With PBEsol, we obtain for Co2PtSi6 (P-3m1) an enthalpy of formation of -0.54 eV atom⁻¹. Calculations on the Ta-Nb-Ru compound Ta2NbRu3 (P4/mmm, No. 123) with MACE-MPA-0 (machine-learned potential) yield a bulk modulus K of 205 GPa. Calculations on sodium lutetium silver iodide (Na2LuAgI6) (Fm-3m, No. 225) with PBE0@PBE yield a theoretical energy band gap of 3.72 eV. With PBEsol, we obtain for cesium gold selenide (CsAu3Se2) (P-3m1, No. 164) (under biaxial strain of -0.75% in the (10-10) plane) a c of 5.374 Å, a ρ of 8.300 g/cm³, a mean nearest-neighbour (NN) spacing of 2.652 Å, a smallest first-neighbour distance of gold of 2.445 Å, a maximum distance from Au to its first-shell neighbors of 2.447 Å and a (10-10) out-of-plane strain of 0.843 %. In experiments on unstrained CsAu3Se2 (P-3m1), c = 5.205 Å (single crystal, single-crystal diffraction). Calculations on tantalum tungsten nitride (TaWN2) (Pmm2, No. 25) (under biaxial strain of -1.5% in the (100) plane) with LDA yield a density of states N(E) averaged over approximately EF ± 0.2 eV of 0.395 states/eV per atom and an average Fermi velocity of 5.301 10⁵ m/s. With HSE06@PBE, we obtain for Zn4SnGeSi2N8 (P1) (-3% biaxial strain in the (001) plane, other dimensions held) a theoretical energy band gap of 3.73 eV. With rigid-ion Morse (force field), we obtain for MgZnO2 (Cm) a cell volume per atom of 11.8 Å^3/atom. With GFN1-xTB (tight binding), we obtain for CuPt-ordered InP0.5As0.5 (under uniaxial strain of +1% in the [0001] direction) a lowest ω_opt(Γ) (< 0 if imaginary) of 30.30 cm⁻¹. Calculations on hafnium(IV) silicate (HfSiO4) (Cmmm, No. 65) with GW (G₀W₀@PBE) yield a theoretical direct gap Eg,dir of 3.869 eV. Calculations on TaW2 (Fmmm) (+2.4% uniaxial strain along [001]) with PBEsol yield a theoretical energy band gap of 0.00 eV. Calculations on CaCo2O4 (Pnma) (+1% uniaxial strain along [100], other dimensions held) with r2SCAN yield a mean nearest-neighbour (NN) spacing of 1.974 Å, a smallest first-neighbour distance of calcium of 2.330 Å and a maximum distance from Ca to its first-shell neighbors of 2.454 Å. Calculations on YNbO4 (P21) (-3% biaxial strain in the (001) plane) with r2SCAN (remark: doubtful) yield an electron band mass of 1.76 m_e. Calculations on lithium titanium molybdenum oxide (Li2TiMoO6) (R3, No. 146) with PBEsol yield an enthalpy of formation of -2.45 eV atom⁻¹. Calculations on ordered Cd0.5Zn0.5S (R3m, No. 160) with PET-OMat-S (machine-learned potential) yield an enthalpy of formation of -0.70 eV atom⁻¹. Calculations on dilead trioxide (Pb2O3) (P2_1/c, No. 14) (under uniaxial strain of +2.4% in the [100] direction) with PET-MAD-S 1.6 (machine-learned potential) yield a cell volume per atom of 15.9 Å^3/atom. In experiments on unstrained Pb2O3 (P21/c), the volume is 15.28 Å³/atom (diffraction). Calculations on GaGeSiO6 (P2) (+0.75% biaxial strain in the (010) plane) with MACE-MPA-0 (machine-learned potential) yield an energy relative to the unstrained structure of 0.300 meV atom⁻¹ and an average in-plane stress (tensile positive) of 0.380 GPa.